{"compound": "MgPt3Ga3", "space_group": "No. 148", "method": "r²SCAN", "plasma energy ħω_p (r2SCAN) [eV]": 3.47, "r2SCAN resistivity of a square wire of width 8 nm at 300 K [μΩ-cm]": 51.6, "phonon-limited resistivity at 77 K from the Ziman formula (r2SCAN) [μΩ-cm]": 5.02, "electron transport lifetime τtr at 300 K (Drude model, r2SCAN) [fs]": 14.9, "temperature coefficient of the phonon-limited resistivity at 300 K [% per K]": 0.354, "resistivity anisotropy ρ_max/ρ_min (r2SCAN)": 1.29}
{"compound": "InSn2S4", "space_group": "No. 12", "system": "(1 0 0) surface", "method": "r2SCAN+rVV10", "γ_surf [J/m2]": 0.2}
{"compound": "Ca11(CN2)2N6", "space_group": "P42/mnm", "method": "r²SCAN", "theoretical minimum direct band gap [eV]": 1.14}
{"compound": "La2BiN", "space_group": "No. 129", "method": "r²SCAN", "enthalpy of formation [eV per atom]": -1.5}
{"compound": "Fe5Ir", "space_group": "No. 65", "system": "(0 1 0) surface", "method": "r²SCAN", "E_vac − EF [eV]": 3.6}
{"compound": "Hf2GaN", "space_group": "P63/mmc", "method": "HSE06", "Λ50 at 300 K (phonon BTE, HSE06) [nm]": 39.4, "proportion of heat-carrying phonon scattering due to 4-phonon interactions at 300 K (Peierls-Boltzmann equation, HSE06 hybrid functional) [%]": 7.0, "relative increase in HSE06 κph at T = 300 K with all elements monoisotopic [%]": 2.78}
{"compound": "Ga2GeO5", "space_group": "No. 58", "method": "DD-r2SCANH with spin-orbit coupling", "theoretical bandgap [eV]": 6.2}
{"compound": "Sc5AsTe5", "space_group": "No. 12", "method": "Eliashberg theory (on r2SCAN's linear response, with PBEsol's spin-orbit correction)", "Sommerfeld constant from r2SCAN with any spin-orbit coupling correction included [mJ/(mol K²)]": 13.73, "anisotropic Eliashberg Tc (r2SCAN, with any spin-orbit correction) [K]": 0.0, "dimensionless e-ph coupling constant": 0.24, "isotropic Eliashberg Tc [K]": 0.0, "λep⟨(ħω)²⟩ in r²SCAN, including any correction for spin–orbit coupling [meV²]": 89, "ω_log (r2SCAN, with any SOC correction) [meV]": 15.8}
{"compound": "strontium peroxide", "space_group": "No. 71", "system": "(1 1 0) surface", "method": "r²SCAN", "valence band maximum below the vacuum level [eV]": 4.2}
{"compound": "Ti4ZnGa5", "space_group": "No. 83", "method": "r²SCAN", "mass density [g/cm^3]": 6.51, "decomposition energy (negative if stable) [meV per atom]": 24, "cohesive energy (E_coh) [eV per atom]": 3.91, "density of states at the Fermi energy [per eV per atom]": 0.53}
{"compound": "MgZnTeS", "space_group": "No. 160", "method": "r2SCAN+rVV10", "K0 [GPa]": 54}
{"compound": "BiZrO4", "space_group": "No. 2", "system": "(0 0 1) surface", "method": "r²SCAN", "γ_surf [J/m2]": 0.8}
{"compound": "sodium octahydrotriborate", "space_group": "No. 31", "method": "r2SCAN+rVV10", "cell volume per atom [A^3/atom]": 8, "experiment": "volume 8.70 Å³/atom (173 K, diffraction)"}
{"compound": "NaYAs4O12", "space_group": "C2/c", "method": "r2SCAN+rVV10", "net magnetic moment μ [μB/atom]": 0.0}
{"compound": "chalcopyrite BeSiAs2", "space_group": "I-42d", "method": "r2SCAN+rVV10", "lattice thermal conductivity along the most conductive direction at 300 K (BTE, r2SCAN) [W/mK]": 128.71}
{"compound": "CoSnF6", "space_group": "No. 148", "method": "r²SCAN", "rigidity modulus [GPa]": 27, "Young's modulus of elasticity [GPa]": 59}
{"compound": "TiVPbC", "space_group": "No. 164", "method": "PBEsol", "rigidity modulus [GPa]": 78, "Young's modulus of elasticity [GPa]": 196}
{"compound": "Ca2MnWO6", "space_group": "No. 14", "method": "r2SCAN+U", "rigidity modulus [GPa]": 70, "Young's modulus of elasticity [GPa]": 180}
{"compound": "FeGe2", "space_group": "I4/mcm", "method": "r²SCAN", "maximum local moment m_max [Bohr magnetons]": 2.08, "μ_0M_s [T]": 0.00, "magnitude of the spin polarization at the Fermi level [%]": 0.00, "energy by which FM order is favored over the best competing order [meV per magnetic atom]": -68, "experiment": "ordered moment 1 μB (for Fe, 4.2 K, approximate)"}
{"compound": "cadmium orthosilicate", "space_group": "No. 62", "method": "r²SCAN", "net magnetic moment μ [μB/atom]": 0.0}
{"compound": "CsCdP", "space_group": "No. 194", "method": "r2SCAN with the gap of HSE06, with independent particles", "maximum principal index of refraction at λ = 1550 nm": 3.22}
{"compound": "NaPb2BiO6", "space_group": "No. 146", "method": "r²SCAN", "K0 [GPa]": 95}
{"compound": "InSiAs", "space_group": "Imm2", "method": "Boltzmann equation in r2SCAN+rVV10", "off-diagonal share of the lattice thermal conductivity at 300 K from r2SCAN Boltzmann transport [%]": 0.23, "highest-to-lowest directional ratio of lattice thermal conductivity κl at 300 K obtained by solving the BTE with r2SCAN force constants": 1.55, "r2SCAN BTE phonon thermal conductivity κph in the direction of poorest heat conduction at 300 K [W/mK]": 14.40, "average frequency-normalised phonon linewidth at 300 K (Boltzmann transport, r2SCAN) [%]": 0.56, "direction-averaged lattice thermal conductivity κL at 300 K from dispersion-corrected r2SCAN [W/mK]": 17.9}
{"compound": "Cu3In2GaSe6", "space_group": "No. 5", "method": "HSE06", "theoretical minimum direct band gap [eV]": 0.95}
{"compound": "zinc aluminate spinel", "space_group": "No. 227", "method": "QSGW", "minimum direct band gap (QSGW) [eV]": 8.65}
{"compound": "orthorhombic perovskite calcium titanate", "method": "HSE06", "BTE-calculated κ_latt in the direction of easiest heat flow at 300 K (DFT-HSE06) [W/mK]": 3.19}
{"compound": "In2SbAs", "space_group": "No. 122", "method": "r2SCAN+rVV10", "rigidity modulus [GPa]": 25, "Young's modulus of elasticity [GPa]": 65}
{"compound": "spinel zinc thioaluminate", "method": "r2SCAN+rVV10", "net magnetic moment μ [μB/atom]": 0.0}
{"compound": "Ba4Pt2Br", "space_group": "No. 166", "method": "r2SCAN+rVV10", "mass density [g/cm^3]": 6.20, "decomposition energy (negative if stable) [meV per atom]": -11, "cohesive energy (E_coh) [eV per atom]": 4.36, "density of states at the Fermi energy [per eV per atom]": 0.44}
{"compound": "MgHgTe2", "space_group": "No. 160", "method": "a calculation of effective masses (r2SCAN on HSE06's structure, without spin-orbit coupling)", "minimum directional electron effective mass [m0]": 0.06, "electron effective mass in the heaviest direction [m0]": 0.12, "DOS effective mass of electrons mde [m0]": 0.07, "energy separation to the next conduction band at the CBM [eV]": 2.18, "smallest splitting between the lowest and next conduction bands near the conduction band minimum [eV]": 2.11, "abs(Ec↑ − Ec↓) [eV]": 0.00}
{"compound": "NiTeO4", "space_group": "No. 13", "method": "r²SCAN", "cell volume per atom [A^3/atom]": 11}
{"compound": "geikielite (MgTiO3)", "space_group": "R-3", "method": "r2SCAN with the gap of HSE06, with independent particles", "film extinction coefficient at 532 nm": 0.00, "real part of the film's complex refractive index at 532 nm": 2.10}